First-principles data

formula  symmetry  system  experiment  theory  remark  calculated band gap [eV]
ZrSi₂C₃  Imm2, orthorhombic  -1.5% uniaxial deformation along [010]  -  vdW-DF  -  0.68
scandium aluminum nitride Sc₂AlN₃  Immm, orthorhombic  -1.5% [001] uniaxial strain, lateral dimensions fixed  -  PBEsol  -  0.36
intermetallic Ir₂Au  I4/mmm, tetragonal  at the lattice parameters of Ir₂Pt  -  LDA  -  0.00
lithium tin arsenide LiSnAs  R-3m, rhombohedral  -  -  r2SCAN  -  0.00
intermetallic CaPdAl₆  P4/mmm, tetragonal  biaxially strained by -2.4% in the (001) plane  -  HISS  -  0.00
GaInSb₂O₈  P-1, triclinic  -  -  HSE12s  -  3.63
TiVB4  P6/mmm  1 + 1 superlattice  -  HSE06  -  0.00
potassium silver titanium selenide KAg₃TiSe₄  P-43m, cubic  -  -  DD-r²SCANH  -  2.73
intermetallic Ru₂Pt  I4/mmm, tetragonal  -  -  SOGGA  -  0.00
InBiS  C2/m  -  -  LDA  -  0.41
Al₄NAs₃  Amm2, orthorhombic  biaxially strained by +1% in the (001) plane  -  r²SCAN+D4  -  0.00
barium calcium beryllium antimonide BaCaBeSb₂  Cmc2₁, orthorhombic  -  -  HSE06  -  0.64
La2ZnNiO6  R-3  on the lattice of La2ZnPtO6  -  evGW@r²SCAN  -  2.87
OsGa3  P42/mnm  at 6 GPa  -  r2SCAN  -  0.82
Sr2Sb2O2S3  C2/m  +2.4% biaxial strain in the (001) plane  unstrained Sr2Sb2O2S3 (P21/c): band gap = 2.44 eV (powder, diffuse reflectance)  evGW0@r²SCAN  -  1.91
intermetallic Ni₂WCu  P4/mmm, tetragonal  -  -  HSE03  -  0.00
Au₂BrI  P-42₁m, tetragonal  -0.5% uniaxial deformation along [110]  -  GW (G0W0@HSE06)  -  2.53
intermetallic TiNbVW  F-43m, cubic  under an applied pressure of 6 GPa  -  HSE06  -  0.00
intermetallic NiCu₄  I4/m, tetragonal  biaxially strained by +2.4% in the (001) plane  unstrained Cu0.8Ni0.2 (alloy): band gap = 0 eV (metallic, no gap)  HSE03  -  0.00
zircon-type scandium phosphate  -  -  optical gap = 7.0 eV (single crystal, excitonic)  HSE06  -  6.72
MgBa₃N₂O  P4/mmm, tetragonal  -  -  r2SCAN  -  0.39
Ba4SrO5  I4/m  -  -  AM05  -  2.10
HfSTe  P6₃mc, hexagonal  -  -  HSE06  doubtful  0.32
platinum nickel silicide PtNi₂Si₂  P4/mbm, tetragonal  -  -  WC  -  0.00
ruthenium aluminum chloride RuAlCl₆  R-3m, rhombohedral  +2% uniaxial deformation along [0001]  -  rVV10  not the ground state; doubtful: the run may have ended in a false, metastable or unconverged electronic or spin state  0.00
tungsten phosphide W₂P₃  P6₃/mmc, hexagonal  -  -  HSE06+D3(BJ)  -  0.00
intermetallic TaNiRhZn  I-4m2, tetragonal  at the lattice parameters of TaIrRhZn  -  LDA (VWN)  -  0.00
gallium aluminum arsenide GaAl₃As₄  Amm2, orthorhombic  -  Ga0.25Al0.75As (alloy, F-43m): band gap = 2.0 eV (300 K, indirect, Schottky barrier photoresponse)  GLLB-SC  -  1.93
In₂CuPSe₂  I-4m2, tetragonal  under an applied pressure of 8 GPa  -  HSE06  -  1.17
Pb₃CdSe₃Te  R3m, rhombohedral  -  -  revTPSS  doubtful: it relaxed to a cell whose proportions differ from the given one's by over 8%  1.05
yttrium indium nitride Y₅InN₆  P2/m, monoclinic  biaxially strained by +1.6% in the (010) plane  -  evGW0@r²SCAN  -  1.22
indium aluminum molybdenum oxide InAlMo₂O₈  P-3m1, trigonal  +1% biaxial strain parallel to (0001), zero out-of-plane strain  -  PBEsol  -  3.22